{"compound": "D03 Fe₃Co", "method": "PBE", "volume [Å³/atom]": 11.5}
{"compound": "InCu3O2", "space_group": "R-3m", "method": "PBEsol", "remark": "without LO-TO splitting", "highest zone-center phonon [cm-1]": 610}
{"compound": "monoclinic Bi1 Sb1 Sn1 Te4", "space_group": "C2/m, monoclinic", "system": "two-dimensional crystal, 1L nanosheet", "method": "HSE06@PBE", "calculated smallest direct gap [eV]": 1.014}
{"compound": "HfSnS2Se2", "system": "Sb substituting for Sn in a sheet, 25% Sb", "method": "PW91", "density of states within about 0.4 eV of the Fermi level [states/eV per atom]": 0.142}
{"compound": "monoclinic GST-225", "space_group": "Cm, monoclinic", "system": "neutral Geᵢ, 36-atom supercell, elemental reference states", "method": "AM05", "remark": "doubtful: it includes the strain energy of another functional's geometry", "formation energy [eV]": -0.10}
{"compound": "ScGe2SbSe5", "space_group": "P3m1", "method": "rev-vdW-DF2", "volume [Å³/atom]": 24.1}
{"compound": "α-quartz SiO2", "space_group": "P3221", "system": "N substituting for O, 16.7% N", "method": "r²SCAN", "net spin moment of the cell [μB]": 1, "largest spin moment on one atom [μB]": 0.583}
{"compound": "hexagonal indium monosulfide", "space_group": "P6₃/mmc, hexagonal", "system": "two-dimensional crystal, number of layers: 2", "method": "revPBE+D3(BJ)", "ionization potential [eV]": 6.05}
{"compound": "rhombohedral cadmium(II) chloride", "space_group": "R3̄m, rhombohedral", "system": "two-dimensional crystal, number of layers: 4", "method": "r²SCAN", "electron affinity [eV]": 4.14}
{"compound": "cubic Al1 Os2 Ta1(110) slab", "space_group": "Fm3̄m, cubic", "system": "d_slab = 4.4 Å", "method": "PBEsol", "mean distance to the nearest neighbour [Å]": 2.544, "distance between the film's outermost nuclei [Å]": 2.352, "shortest distance between two atoms [Å]": 2.519}
{"compound": "BaTiO3", "space_group": "Amm2", "system": "Fe substituting for Ti, 1 in 6", "method": "PBE", "net spin moment of the cell [μB]": 4, "largest spin moment on one atom [μB]": 3.050}
{"compound": "trigonal C2 Si1 Ti1(112̄0) slab", "space_group": "P3m1, trigonal", "system": "d_slab = 6.5 Å", "method": "RPBE", "calculated smallest direct gap [eV]": 0.811}
{"compound": "Pb2SSe", "space_group": "Pmn21", "method": "PBE", "remark": "doubtful: it includes the strain energy of another functional's geometry", "formation energy [eV/atom]": -0.54}
{"compound": "orthorhombic Si8 Ta1 W2 Zr1", "space_group": "C222, orthorhombic", "method": "PBE", "volume [Å³/atom]": 14.7}
{"compound": "BaCu2As2", "space_group": "I4/mmm", "system": "(100) surface, 8.4 Å film", "method": "rev-vdW-DF2", "remark": "doubtful: it includes the strain energy of another functional's geometry", "surface energy [J/m2]": 0.77}
{"compound": "tetragonal Ru2 Th1", "space_group": "I4₁/amd, tetragonal", "system": "neutral Ru_{Th}, (001)-oriented, in-plane biaxial strain of +1%, supercell size 24 atoms", "method": "PBEsol", "mean outward shift of the defect site's first shell of neighbours [Å]": -0.114, "largest shift of a host atom [Å]": 0.218}
{"compound": "TiSnS3Se", "space_group": "P3m1", "method": "PBE+D3(BJ)", "lattice constant a [Å]": 3.572, "lattice constant c [Å]": 11.46}
{"compound": "rhombohedral Ge1 I2 Y2", "space_group": "R3̄m, rhombohedral", "system": "two-dimensional crystal, 1L nanosheet", "method": "LDA", "remark": "doubtful: the gap is so narrow that the bands may be crossed or inverted", "calculated band gap [eV]": 0.08}
{"compound": "In6PAs3Sb2", "space_group": "P3m1", "method": "PBEsol", "remark": "doubtful: it includes the strain energy of another functional's geometry", "formation energy [eV/atom]": -0.02}
{"compound": "monoclinic Mo1 P4 Ta2 W1", "space_group": "Cm, monoclinic", "method": "PBEsol", "formation energy [eV/atom]": -0.80}
{"compound": "Sn4C3Ge", "space_group": "R3m", "method": "PET-MAD-S 1.6 (machine-learned potential)", "volume [Å³/atom]": 18.6}
{"compound": "SrHfO3", "space_group": "Pnma", "system": "(100) surface, 5.8 Å film", "method": "r2SCAN+D3(BJ)-ATM", "surface energy [J/m2]": 1.44}
{"compound": "iridium(111) slab", "system": "d_slab = 11.2 Å", "method": "BLYP", "density of states within about 0.2 eV of the Fermi level [states/eV per atom]": 1.172}
{"compound": "hexagonal gallium(II) selenide", "space_group": "P6̄m2, hexagonal", "system": "two-dimensional crystal, number of layers: 3", "method": "LDA", "ionization potential [eV]": 5.51, "measured": "GaSe (P-6m2): ionisation energy = 5.4 eV (ultraviolet photoemission in ultrahigh vacuum)"}
{"compound": "ferroelectric LN(112̄0) slab", "space_group": "R3c, rhombohedral", "system": "d_slab = 7.8 Å", "method": "vdW-DF2", "ionization potential [eV]": 7.50}
{"compound": "tetragonal O4 Si1 Sn1", "space_group": "P4̄2₁m, tetragonal", "method": "PBEsol", "lattice constant a [Å]": 4.473, "lattice constant c [Å]": 5.941}
{"compound": "aluminum", "system": "(110) surface slab, thickness ≈ 10 Å", "method": "PBEsol", "density of states within about 0.2 eV of the Fermi level [states/eV per atom]": 0.514}
{"compound": "trigonal C2 Mo1 Si1", "space_group": "P3m1, trigonal", "method": "rev-vdW-DF2", "density of states within about 0.4 eV of the Fermi level [states/eV per atom]": 0.403}
{"compound": "orthorhombic As2 Ga4 N1 Sb1", "space_group": "Pmm2, orthorhombic", "method": "r²SCAN", "density of states within about 0.4 eV of the Fermi level [states/eV per atom]": 0.066}
{"compound": "monoclinic Al2 In1 N4 Sc1", "space_group": "P2/m, monoclinic", "system": "neutral In_{Al} (site 1 of 2), 32-atom supercell, elemental reference states", "method": "PBE", "formation energy [eV]": 3.96}
{"compound": "FeB-type titanium monoboride", "system": "Hf_{Ti}, 1 in every 16 substituted", "method": "PBE", "density of states within about 0.4 eV of the Fermi level [states/eV per atom]": 0.542}
{"compound": "WSi2", "system": "(001) film, about 12 Å thick, with As for the outermost Si", "method": "PW91", "density of states within about 0.2 eV of the Fermi level [states/eV per atom]": 0.722}